Calculated properties

formula & space group & system & theory & result & measured \\
\hline
AgCoSb₂Y₂(11-20) & R3m & 9.1 Å slab & WC & electron affinity 3.16 eV & - \\
BaO₂S₂SrZn₂(010) & Amm2 & 7.7 Å slab & GGA-PBE & electron affinity 1.87 eV & - \\
wurtzite CdTe(10-10) & - & 15.9 Å slab & PBE0@PBE & computed min. direct gap 2.464 eV & CdTe (P63mc): band gap = 1.47 eV (film, UV-Vis absorption) \\
ordered Sc₀.₅Al₀.₅N & Cm & Mg_Sc defect (site 3 of 3), 1 out of 6 & HSE & computed width of the largest electronic gap close to EF 3.139 eV; computed electronic gap between occupied and empty levels 0.579 eV; net spin magnetization integrated over the cell 1 Bohr magnetons; largest on-site spin moment 0.413 Bohr magnetons & - \\
In2GaSb3 & P3m1 & neutral In vacancy (site 1 of 2), 24-atom cell & GGA-PBEsol & electronic density of states near the Fermi level (within about 0.4 eV) 0.389 states/eV per atom & - \\
rutile VO2 & P42/mnm & neutral O vacancy, 24-atom cell, V-rich & GGA-PBEsol & defect formation energy 0.22 eV & - \\
ZrV2O6H2 & - & neutral H vacancy in a sheet, 33-atom cell & GGA-PBE & net spin magnetization integrated over the cell 1 Bohr magnetons; largest on-site spin moment 0.863 Bohr magnetons & - \\
ZrSe2 & P21/c & As substituting for Se (4-fold site), 1 in 16 & r²SCAN & a-axis lattice constant 6.434 Å; b-axis lattice constant 6.677 Å; unit cell dimension c 6.758 Å; average bond length at the dopant site (4 nearest neighbors) 2.779 Å; relative variation of the volume per atom 0.048 % & - \\
NbSi₄W(100) & C2/m & 16.1 Å slab & GGA-PBE & surface formation energy 2.07 J m⁻² & - \\
B1 InN(001) & - & 18.6 Å slab & r2SCAN+D4 & electron affinity 4.28 eV & InN (P63mc): electron affinity = 5.8 eV (approximate value) \\
Se₄Tl₃V & I-43m & P_Se defect, 1 out of 16 & LDA & net spin magnetization integrated over the cell 1 Bohr magnetons; largest on-site spin moment 0.351 Bohr magnetons & - \\
HgTe & F-43m & (110) surface, 11.7 Å film & SevenNet-0 (machine-learned potential) & surface formation energy 0.08 J m⁻² & - \\